Simulation summary

- UPd₂Ge₂ (space group #139): DFT (PBEsol) (remark: not the ground state; doubtful) total magnetic moment per atom 0.43 μB per atom
- NiAu₂ (space group #12), at 4 GPa: r2SCAN meta-GGA total magnetic moment per atom 0.20 μB per atom
- MnNi₇ (space group #187): r2SCAN meta-GGA total magnetic moment per atom 1.10 μB per atom
- MnGe₄S₅ (space group #79), spins ferromagnetic: rev-vdW-DF2 total magnetic moment per atom 0.50 μB per atom
- Zn2Fe3Ge (space group R-3m), spins parallel: r2SCAN meta-GGA total magnetic moment per atom 1.13 μB per atom
- TiRhCoCu (space group #216): DFT (PBEsol) total magnetic moment per atom 0.13 μB per atom
- Li₁₄MnCuO₉ (space group #143), +3% biaxial strain in the (0001) plane: HSE06 hybrid DFT total magnetic moment per atom 0.24 μB per atom
- Y2CoNi4Si3 (space group P-4m2), -1% uniaxial strain along [100]: SOGGA total magnetic moment per atom 0.20 μB per atom
- Ce₂CN₂O₂ (space group #164): PBEsol+SOC total magnetic moment per atom 0.27 μB per atom
- L11 PtCo (space group R-3m): DFT-LDA total magnetic moment per atom 1.03 μB per atom; vs expt.: PtCo (P4/mmm): net moment = 1.2 μB/atom
- K₃RhO₄ (space group #139): AM05 total magnetic moment per atom 0.25 μB per atom
- Co₂GaGe (space group #225), +2.25% uniaxial strain along [111], other dimensions held: DFT (PBEsol) total magnetic moment per atom 0.30 μB per atom
- Sr₄CrFeO₆ (space group #12), -1.6% uniaxial strain along [001]: vdW-DF2 total magnetic moment per atom 0.17 μB per atom
- Eu2ZnH6 (space group P-3m1): DFT (PBEsol) total magnetic moment per atom 1.55 μB per atom
- MnAlSn (space group #129), spins up-up-down-down: DFT-LDA total magnetic moment per atom 0.00 μB per atom
- W₂Ru₇Co (space group #156): HSE06 hybrid DFT (remark: doubtful: the cells may be in different spin or electronic states, so their differences needn't come from the stated change) total magnetic moment per atom 0.14 μB per atom